crystal & space group & theory & volume [Å³/atom] & measured \\
\hline
wurtzite CdTe & No. 186 & LDA & 34 & CdTe (F-43m): volume 34.01 Å³/atom (diffraction) \\